Calculations on tetragonal Sr₃MgSe₂S₂ (P4mm) (superlattice with 4/4 periodicity) with HSE06 yield a calculated energy gap of 2.9 eV. With HSE06, we obtain for Ta3Fe (Cmcm) a volume of 16 Å3/atom. Calculations on trigonal Y₂H₂ClI₃ (P3m1) with MACE-MPA-0+D3(BJ) (machine-learned potential) yield a VRH shear modulus G of 18.55 GPa, a VRH Young's modulus of 45.47 GPa, an elastic tensor component C11 of 95.28 GPa, an elastic tensor component C12 of 26.87 GPa, an elastic tensor component C13 of 4.20 GPa and an elastic tensor component C33 of 31.55 GPa. Calculations on cubic Sr₂CuBi (Fm-3m) with HSE06 yield a calculated energy gap of 0.2 eV. With r2SCAN, we obtain for orthorhombic WIr₅ (Cmmm) an average DOS within approximately ±0.4 eV of the Fermi level of 0.604 states/eV per atom. Calculations on orthorhombic TiVB₂ (Amm2) (superlattice with 3/3 periodicity) with r2SCAN yield a volume of 10 Å3/atom. Calculations on LaCo (P63/mmc) with PBEsol yield a heat of formation of -0.1 eV per atom. With mBEEF, we obtain for marcasite-type ruthenium dinitride a calculated energy gap of 0.0 eV. Calculations on cubic Mo₃Rh (Pm-3n) with r2SCAN+SOC yield a volume of 15 Å3/atom. Calculations on tetragonal GdTi₂Ir₂ (I4/mmm) with HSE06 (remark: doubtful: it includes the strain energy of another functional's geometry) yield a heat of formation of -0.9 eV per atom. Measurements on CoSn2 (I4/mcm) find a volume of 18.42 Å³/atom (diffraction). Calculations on tetragonal cobalt distannide (CoSn₂) (I4/mcm) with r2SCAN yield a volume of 18 Å3/atom. Calculations on rhombohedral BaLa₂Fe (R3m) with r2SCAN yield a heat of formation of 0.4 eV per atom.